Simulation summary

DFT-PBE predicts that Ca2ZrPbO6 in P4/mmm has a directional harmonic mean hole mass ⟨1/mh*⟩⁻¹ of 0.779 m_e.
DFT-PBEsol predicts that AlBN2 in P-4m2 (-1% biaxial strain in the (110) plane) has a lowest optical phonon frequency at Γ (imaginary shown as negative) of 421.2 cm^-1, an average ε∞ of 4.835 and a long-wavelength index of refraction (isotropic average) of 2.199.
MACE-MPA-0 (machine-learned potential) gives Zn2SSe in P3m1 (-1% biaxial strain in the (0001) plane) a V/N of 22 A^3/atom.
r²SCAN+D3(BJ) gives AlB5N6 in Amm2 (remark: doubtful) a directional harmonic mean hole mass ⟨1/mh*⟩⁻¹ of 1.134 m_e.
DFT (LDA) predicts that K4CuCrS4 in I222, orthorhombic has a density of electronic states g(E) within roughly 0.2 eV on either side of the Fermi level of 0.477 states/eV per atom, a degree of spin polarisation around EF of 100 % and a largest on-site spin moment of 2.951 μ_B.
SCAN gives HfZr in Pm-3m, cubic a V/N of 22 A^3/atom.
DFT-r2SCAN gives ZrHfGeN in R3m, rhombohedral a calculated energy band gap of 0.0 eV.
DFT-r2SCAN gives CdCu3O4 in Pm (+3.6% biaxial strain in the (001) plane) an electronic DOS g(EF) of 0.617 states/eV per atom.
MACE-MPA-0 (machine-learned potential) gives Pb5SSe4 in I4/mmm, tetragonal a formation energy per atom of -0.6 eV atom⁻¹.
PBE+D3(BJ) predicts that B3 aluminum antimonide has a V/N of 29 A^3/atom. In experiments on it, the volume is 28.86 Å³/atom (diffraction).
WC gives fcc cobalt (no spin) a density of electronic states g(E) within roughly 0.4 eV on either side of the Fermi level of 2.107 states/eV per atom.
PET-MAD-S 1.6 (machine-learned potential) gives 4H-germanium a lowest optical phonon frequency at Γ (imaginary shown as negative) of 47.55 cm^-1.
DFT (LDA) predicts that beta-silicon nitride (+2% uniaxial strain along [0001]) has an E_strain of 6.182 meV per atom and a uniaxial stress (tension positive) of 9.621 GPa.
PBE+U gives Ag2Ni2O3 in P2_12_12_1, orthorhombic a magnetization M of 0.0 μB/atom.
DFT-PBEsol gives MgBe2H6 in C222, orthorhombic a V/N of 10 A^3/atom.
DFT-PBE gives cubic CsO4Cl (+3.6% biaxial strain in the (111) plane) a lowest optical phonon frequency at Γ (imaginary shown as negative) of -30.29 cm^-1.
DFT-r2SCAN gives Na3CrB2O6 in P2_1/c, monoclinic a magnetization M of 0.2 μB/atom.
DFT-PBEsol predicts that Mg3ZnSe4 in R-3m, rhombohedral has an electron band mass of 0.26 m_e.
SevenNet-l3i5 (machine-learned potential) predicts that CaMg3O8 in R-3, rhombohedral (remark: without LO-TO splitting) has a highest Γ-point phonon frequency of 946 cm^-1.
GFN1-xTB (tight binding) gives Ga2AlP3 in P3m1, trigonal (P3m1 order with 17% unlike pairs) a ΔE relative to the P3m1 ordered structure (33% unlike pairs) of 11.55 meV per atom.
DFT-PBE predicts that Ag2TaNbO6 in R3, rhombohedral (+2% biaxial strain in the (0001) plane) has a V/N of 13 A^3/atom.
DFT-PBE predicts that InBNP in P3m1, trigonal has a formation energy per atom of -0.1 eV atom⁻¹.
DFT-r2SCAN gives lithium aluminide in Fd-3m, cubic (on the lattice of LiIn) (remark: without LO-TO splitting) a highest Γ-point phonon frequency of 276 cm^-1.
DFT-PBE gives Sn3Se2Te in P-3m1, trigonal (+0.75% biaxial strain in the (0001) plane) a V/N of 30 A^3/atom.
WC predicts that HgZn3Se2Te2 in Pmm2, orthorhombic (remark: doubtful: it includes the strain energy of another functional's geometry) has a formation energy per atom of -0.4 eV atom⁻¹.
DFT-PBEsol predicts that Li2GaAlO4 in C2/m (remark: doubtful) has a directional harmonic mean hole mass ⟨1/mh*⟩⁻¹ of 1.146 m_e.
PET-OMat-S (machine-learned potential) gives MgCd2Hg3Se6 in P3m1, trigonal (+2% uniaxial strain along [1-100]) a V/N of 30 A^3/atom.
PET-OMat-S (machine-learned potential) gives TiRuNiSi2 in I-4m2, tetragonal a Voigt–Reuss–Hill shear modulus of 60.00 GPa, a Hill Young's modulus EH of 161.5 GPa, a C11 of 220.4 GPa, a C12 of 146.8 GPa, a C13 of 137.1 GPa and a C33 of 305.8 GPa.
CHGNet 0.3.0 (machine-learned potential) gives BN in F-43m (remark: without LO-TO splitting) a highest Γ-point phonon frequency of 767 cm^-1. In the lab, BN (F-43m) shows a highest zone-centre phonon of 1054 cm⁻¹.
MACE-MPA-0 (machine-learned potential) gives KScNb2O6 in P4/mmm (at 15 GPa) a V/N of 12 A^3/atom.
DFT-PBE predicts that NaLiNbO2 in Cm, monoclinic (on the lattice of NaLiVO2) has a density of electronic states g(E) within roughly 0.4 eV on either side of the Fermi level of 0.346 states/eV per atom.
MACE-MPA-0 (machine-learned potential) gives TiReSe4 in P-6m2 (remark: doubtful: it includes the strain energy of another functional's geometry) a formation energy per atom of -0.5 eV atom⁻¹.